When L12 Fe₃Ge is calculated with r²SCAN, the volume is 12.3 A^3/atom. Measurements on Fe3Ge (P63/mmc) find a volume of 12.21 Å³/atom (diffraction).